Simulation summary

According to PBE, rock-salt calcium sulphide (under an applied pressure of 0.5 GPa) has a m_e* of 0.42 m₀. According to revPBE, Mn2CoAuP2 in Pmn2_1 has an average DOS within approximately ±0.4 eV of the Fermi level of 0.662 states/eV per atom, a spin polarisation of the electronic states near the Fermi level of -5.32 % and a maximum local spin moment of 3.549 μB. At the r2SCAN level, InGa2As2Sb in Imm2 ((001) biaxial strain, ε = -1%) shows an average volume per atom of 26.2 Å³ per atom. According to AM05, MnNbP2 in P-3m1 (under an applied pressure of 3 GPa) has an average volume per atom of 13.5 Å³ per atom. According to PBEsol, HfNbSi2C4 in P3m1 (-0.75% [0001] uniaxial strain) has an average strain perpendicular to the loading direction of 0.240 %. According to AM05, MgCd3O4 in P3m1 (+1% [0001] uniaxial strain) has an energy difference ΔE with respect to the unstrained lattice of 0.354 meV per atom and an axial stress under uniaxial loading (tensile positive) of 0.803 GPa. According to optB88-vdW, In2TeSe in Cm has an average volume per atom of 34.0 Å³ per atom. At the HSE06@PBE level, SnGeSe4 in I-4 ((001) biaxial strain, ε = +1.5%) shows a theoretical E_g of 2.21 eV. According to PET-MAD-S 1.6 (machine-learned potential), YGa3Al2N6 in P3m1 (remark: without LO-TO splitting) has a highest phonon wavenumber at q = 0 (without LO–TO splitting) of 840 1/cm. According to PBE, FeNiB2 in Amm2 has a net magnetic moment μ of 0.29 Bohr magnetons per atom. When TiC (Fm-3m) is measured, the volume is 10.13 Å³/atom (diffraction). At the r2SCAN level, titanium monocarbide in P6_3mc shows an average volume per atom of 11.1 Å³ per atom. At the PBEsol level, a freestanding sheet of manganese diiodide (uniaxial strain ε_xx = -2%, x ∥ shortest lattice vector) shows a net magnetic moment μ of 0.00 Bohr magnetons per atom. At the LDA level, a freestanding sheet of BiPS3 shows an EA of 5.60 eV. According to PBE+D3(BJ), InGaSeS in P3m1 has a hole eff. mass (directional harmonic avg.) of 0.213 m₀. Experimentally, HfN (Fm-3m) has a shear modulus of 202 GPa (cubic), a Young's modulus of 464 GPa (NaCl type), a C11 of 679 GPa (295 K, neutron scattering) and a C12 of 119 GPa (rock salt). At the MS2 level, rock-salt HfN in Fm-3m shows an average DOS within approximately ±0.2 eV of the Fermi level of 0.298 states/eV per atom, an average band velocity magnitude at E_F of 11.07 10⁵ m/s, a G_H of 165.9 GPa, a VRH Young's modulus of 419.1 GPa, an elastic modulus C11 of 648.2 GPa and an elastic modulus C12 of 118.0 GPa. According to rev-vdW-DF2, Cd8Se7Te in C2/m (remark: doubtful: it includes the strain energy of another functional's geometry) has a ΔH_f of -0.45 eV/atom. According to PBE, SnBi in I-4m2 has a density of 8.606 g cm⁻³, an average nearest-neighbour interatomic distance of 3.208 angstrom, a cell parameter a of 6.201 angstrom, a c of 3.288 angstrom and a closest interatomic contact involving bismuth of 3.208 angstrom. According to PBE+D3(BJ), Li2TaNbP2Cl2 in P-6m2 has an average volume per atom of 16.3 Å³ per atom. At the r2SCAN+rVV10 level, LaIrGe3 in I4mm shows an average DOS within approximately ±0.2 eV of the Fermi level of 0.287 states/eV per atom. At the PBEsol level, Th2PO2I in P4mm shows a density of 8.607 g cm⁻³, an average nearest-neighbour interatomic distance of 2.602 angstrom, a cell parameter a of 4.009 angstrom, a c of 7.852 angstrom and a mean distance between the phosphorus site and the 13 closest atoms of 3.327 angstrom. At the PBE+U level, Sr2FeSi2O7 in P-42_1m shows an average volume per atom of 14.6 Å³ per atom. According to PET-OMat-S (machine-learned potential), YGa3 in Pm-3m has a bulk modulus of 60 GPa. According to rigid-ion Morse (force field), BaSr2Ti3O9 in P-3m1 ((0001) biaxial strain, ε = +2%) has an average volume per atom of 12.7 Å³ per atom. As measured, TiO2 (anatase, I41/amd) has an electron mass of 1 m_e (single crystal). According to GFN1-xTB (tight binding), brookite TiO2 in Pbca (remark: doubtful) has a m_e* of 2.81 m₀. According to SevenNet-0 (machine-learned potential), NbZr3O8 in R-3m has an average volume per atom of 11.2 Å³ per atom. According to r2SCAN, Y2ScAlO6 in P-6m2 has a theoretical E_g of 3.63 eV. According to PET-OMAD-S (machine-learned potential), Y2NP in R-3m (+1.6% [1-100] uniaxial strain) has an energy difference ΔE with respect to the unstrained lattice of 2.080 meV per atom and an axial stress under uniaxial loading (tensile positive) of 2.386 GPa. At the PBE level, TaCo6Ge6 in P6/mmm (+1% uniaxial strain along [1-100]) shows an average volume per atom of 13.1 Å³ per atom. In experiments on unstrained WB2 (hexagonal), the density is 12.75 g/cm³. In experiments on unstrained WB2 (hexagonal, P63/mmc), a = 2.983, c = 13.879 Å. At the PBE level, hP12-WB2 in P63/mmc (+0.5% biaxial strain in the (10-10) plane) shows a c of 14.13 angstrom, a density of 12.21 g cm⁻³, an average nearest-neighbour interatomic distance of 1.942 angstrom, a smallest first-neighbour distance of boron of 1.739 angstrom, a maximum distance from B to its first-shell neighbors of 1.861 angstrom and an out-of-plane strain normal to (10-10) of -0.270 %. According to PBEsol, Cu3SbTe4 in Pm-3m has a theoretical E_g of 0.00 eV. At the PET-MAD-S 1.6 (machine-learned potential) level, SnSiO4 in P2_1/c (under an applied pressure of 8 GPa) shows an average volume per atom of 9.4 Å³ per atom. According to revPBE, ZrAu2 in I4/mmm has an average DOS within approximately ±0.2 eV of the Fermi level of 0.540 states/eV per atom and an average band velocity magnitude at E_F of 2.400 10⁵ m/s.